- TiVN in P4/nmm: SevenNet-0 (machine-learned potential) volume 11.0 A^3/atom
- ScTi3In3 in P63/m: MACE-MPA-0 (machine-learned potential) volume 20.1 A^3/atom
- monoclinic Ta4MoWO12 in C2/m: PET-OMat-S (machine-learned potential) volume 12.3 A^3/atom
- monoclinic Ti6N5 in C2/m: PBEsol volume 10.1 A^3/atom
- stibnite antimony(III) sulfide in Pnma: rev-vdW-DF2 volume 24.2 A^3/atom; vs experiment: volume = 24.38 Å³/atom (293 K, diffraction)
- monoclinic ScBi2SbSe6 in Cm: r2SCAN+D3(BJ) volume 27.4 A^3/atom
- tetragonal CaMg2Cu2 in I4/mmm: PBEsol volume 20.1 A^3/atom
- monoclinic LuCl2Br in C2/m: LDA volume 27.7 A^3/atom
- orthorhombic La4PSb2As in Cmmm: SevenNet-l3i5 (machine-learned potential) volume 32.0 A^3/atom
- Mo3Ir2Ni in Amm2: r2SCAN volume 14.3 A^3/atom
- monoclinic BiSbP2 in Pm: r2SCAN volume 25.1 A^3/atom
- tetragonal Fe5GaAl4 in P4/mmm: MACE-MPA-0 (machine-learned potential) volume 11.8 A^3/atom
- CaAs2 in Pnma: PBEsol volume 22.1 A^3/atom
- cubic LiScPdSn in F-43m: r2SCAN volume 17.1 A^3/atom
- Al2Se2Te in I41md: PET-OMAD-S+D3(BJ) (machine-learned potential) volume 26.2 A^3/atom
- orthorhombic Ba4MnCuSi6 in Fmm2: HSE06 (remark: not the ground state) volume 26.1 A^3/atom